Formula, Symmetry, System, experiment, Method, Remark, Result
Pt₅SiAs, #123, -, -, DFT-PBEsol, -, mean density of states in a window of roughly ±0.2 eV centred on EF 0.560 states/eV per atom
ordered Ba₀.₈Sr₀.₂O, #87, -, -, rigid-ion Morse (force field), -, cell volume per atom 20.0 Å³/atom
LiPt₂B, #164, -, -, DFT (LDA), -, cell volume per atom 12.9 Å³/atom
AcAg2BSeS3, P1, -, -, DFT-PBEsol, -, cell volume per atom 20.0 Å³/atom
Al₃GaN₂P₂, #6, -, -, GW (G0W0@HSE06), -, calculated Eg 2.05 eV
Ba2HgAsSb, P21/m, -, -, BLYP, doubtful: the gap is so narrow that the bands may be inverted, reciprocal of the direction-averaged inverse hole effective mass 0.091 m_e
InBiSr₂S₅, #36, -, -, SG4, -, cell volume per atom 24.3 Å³/atom
TaTe₄, #124, +0.8% uniaxial strain along [001], -, optB88-vdW, -, lowest Γ-point phonon frequency excluding acoustic modes (imaginary reported as negative) 41.56 cm^-1
Au₉Ni₂Li, #164, -, -, hybrid DFT (HSE06), -, calculated Eg 0.00 eV
SrCsH₂F, #123, at 1.5 GPa, -, BEEF-vdW, -, cell volume per atom 22.4 Å³/atom
KAlSiO4, I-4, -, KAlSiO4 (P63): volume = 14.35 Å³/atom (diffraction), WC, -, cell volume per atom 15.5 Å³/atom
Hf₃S₂Se₂Te₂, #12, -, -, HSE06+D3(BJ), -, mean density of states in a window of roughly ±0.4 eV centred on EF 0.094 states/eV per atom
Si₅C, #187, -, -, DFT (r2SCAN), -, mean density of states in a window of roughly ±0.4 eV centred on EF 0.106 states/eV per atom
NbSb, #198, -, -, rSCAN, -, mean density of states in a window of roughly ±0.2 eV centred on EF 0.757 states/eV per atom
InAl₂Pt₉, #164, -, -, PET-OMat-S (machine-learned potential), -, E_form -0.57 eV per atom
galena (PbS), #225, +1.5% shear strain between [110] and [001], -, r²SCAN+rVV10, -, lowest Γ-point phonon frequency excluding acoustic modes (imaginary reported as negative) 55.08 cm^-1
Sr₄O₃, #215, -, -, MACE-MPA-0+D3(BJ) (machine-learned potential), -, E_form -2.34 eV per atom
NaKCs₂OI₂, #71, "+2.4% biaxial strain in the (001) plane, other dimensions held", -, DFT-PBEsol, without LO-TO splitting, ω_max(Γ) 276 cm^-1
Ga₂Mg₃O₆, #160, -, -, DFT-PBEsol, without LO-TO splitting, ω_max(Γ) 680 cm^-1
Zn₃CdSiO₆, #160, -, -, SevenNet-0+D3(BJ) (machine-learned potential), -, cell volume per atom 11.5 Å³/atom
V₂Ti, #65, -, -, r²SCAN+SOC, -, mean density of states in a window of roughly ±0.2 eV centred on EF 1.354 states/eV per atom
ZnPtRhTa, #119, -, -, DFT-PBEsol, -, cell volume per atom 14.6 Å³/atom
Ge₅C, #4, -, -, optB88-vdW, -, mean density of states in a window of roughly ±0.4 eV centred on EF 0.332 states/eV per atom
PB₃O₆, #5, -, -, DFT-PBEsol, without LO-TO splitting, ω_max(Γ) 1458 cm^-1
ScInGaAl, Pmmm, -, -, WC, -, mean density of states in a window of roughly ±0.2 eV centred on EF 0.437 states/eV per atom
HgCs₂ClBr₃, #71, -, -, PET-MAD-S 1.6 (machine-learned potential), -, E_form -1.59 eV per atom
HfTiS4, P-3m1, +2.4% biaxial strain in the (0001) plane, -, SCAN+rVV10, -, cell volume per atom 21.7 Å³/atom
RuNb₂, #139, -, -, DFT (r2SCAN), -, cell volume per atom 16.5 Å³/atom
Y4Au3Zn, P4/mmm, -, -, vdW-DF3-opt1, -, mean density of states in a window of roughly ±0.2 eV centred on EF 0.641 states/eV per atom
Sc₂La₄O₉, #164, -, -, DFT-PBEsol, without LO-TO splitting, ω_max(Γ) 663 cm^-1
CsIBr₂, #166, -, -, DFT-PBEsol, -, total (electronic + ionic) dielectric constant 9.4
Al₃InN₃As, #160, +1.5% biaxial strain in the (0001) plane, -, vdW-DF2, doubtful, strain energy 3.977 meV per atom